We ran PBEsol on L12 CrPd3 (space group Pm-3m) (remark: not the ground state) and found that its volume is 14 A^3/atom.
We ran r2SCAN on trigonal InGaPSb (space group P3m1) and found that its density is 5.110 g/cc, its mean NN distance is 2.565 Å, its a-axis length is 4.225 Å, its cell parameter along the c axis is 7.089 Å and its P-site bond length averaged over the 4 nearest neighbours is 2.534 Å.
We ran PBEsol on orthorhombic PtRh3 (space group Pmm2) and found that its volume is 14 A^3/atom.
When cubic Ti2RuRh (space group Fm-3m) is calculated with r2SCAN, the bulk resistivity at room temperature is 36 μΩ cm.
We ran PBEsol on monoclinic Li2YRhO4 (space group P2/m) (constrained to the Li2ScRhO4 lattice) and found that its mean NN distance is 2.036 Å and its Y-site bond length averaged over the 6 nearest neighbours is 2.195 Å.
We ran LDA (VWN) on chalcopyrite MgSiAs2 and found that its calculated min. direct gap is 1.135 eV. Experiment gives MgSiAs2 (I-42d) a band gap of 1.83 eV.
We ran vdW-DF2 on trigonal LiLaYC3O9F (space group P3m1) and found that its calculated Eg is 3.5 eV.
When monoclinic Rb5AgC2O6F2 (space group Pm) is calculated with PBEsol, the calculated Eg is 2.3 eV.